Task: estimate the DFT (PBEsol) result for a (111)-oriented film of ordered Mg0.25Cd0.75 (roughly 10 Å in thickness, outermost Cd sites occupied by In).
Answer: calculated band gap Eg 0.00 eV

Task: estimate the HSE06@PBE result for a (100)-oriented LaSi2TaO8 surface (space group I-4m2) (slab thickness = 6.9 Å).
Answer: calculated band gap Eg 5.09 eV

Q: What does revPBE give for FeCo4 (space group I4/mmm)?
A: The calculated band gap Eg is 0.00 eV.

Q: What does PBEsol+D3(BJ) give for a (10-10) film of CdTe (about 12 Å thick)?
A: The calculated band gap Eg is 1.13 eV.

Q: What does DFT (LDA) give for NbW3S4Se4 (space group Cm)?
A: The calculated band gap Eg is 0.00 eV.

Q: What does GW (G0W0@PBE) give for Al2Ga2SbAs3 (space group Cmm2)?
A: The calculated band gap Eg is 1.02 eV.

Q: What does r2SCAN+SOC give for a sheet of GeSb2Se2Te2 (space group R3m) (1 layer) (remark: doubtful: the gap is so narrow that the bands may be crossed or inverted)?
A: The calculated band gap Eg is 0.08 eV.

Task: estimate the r2SCAN+rVV10 result for Ag3Cu3In2 (space group Pmm2).
Answer: calculated band gap Eg 0.00 eV

Task: estimate the WC result for B20 NiSi (space group P213).
Answer: calculated band gap Eg 0.00 eV
As measured, NiSi (Pnma) has a band gap of 0 eV (a metal, no gap).

Q: What does HSE06@PBE give for the (11-20) surface of AlGaN2 (space group P3m1) (4.8 Å film)?
A: The calculated band gap Eg is 2.72 eV.

Q: What does hybrid DFT (HSE06) give for InAlPAs (space group R3m)?
A: The calculated band gap Eg is 1.61 eV.

Q: What does DFT (LDA) give for B2SbP (space group P-4m2)?
A: The calculated band gap Eg is 0.55 eV.